First-principles data

C49 zirconium disilicide | MACE-MPA-0 (machine-learned potential) | mean atomic volume: 16.7 Å3/atom [expt.: volume 16.79 Å³/atom (diffraction)]
AlGaIn2P2Sb2 (Pm) | r²SCAN+D4 | mean atomic volume: 26.9 Å3/atom
Ru7Ir (P-6m2) | r2SCAN meta-GGA | mean atomic volume: 13.6 Å3/atom
AuClI2K4 (P2/m) | PBEsol+D3 | mean atomic volume: 37.1 Å3/atom
GeMo3C3Sn (Amm2) | r2SCAN meta-GGA | mean atomic volume: 15.8 Å3/atom
AuNiTi2 (P4mm) | r2SCAN meta-GGA | mean atomic volume: 15.1 Å3/atom
YZrCu2 (Fm-3m) | rev-vdW-DF2 | mean atomic volume: 18.8 Å3/atom
In2GaBAs4 (Pmm2) | HSEsol | mean atomic volume: 22.2 Å3/atom
F6GeLiTl (P312) | r2SCAN meta-GGA | mean atomic volume: 15.4 Å3/atom
GaAl3N4 (P-43m), -0.75% biaxial strain in the (001) plane | DFT (PBEsol) | mean atomic volume: 10.6 Å3/atom
AsKOSr2 (P4/mmm) | r2SCAN meta-GGA | mean atomic volume: 25.2 Å3/atom
Ba3TiZr2O9 (P-3m1) | HSE06 hybrid DFT | mean atomic volume: 14.0 Å3/atom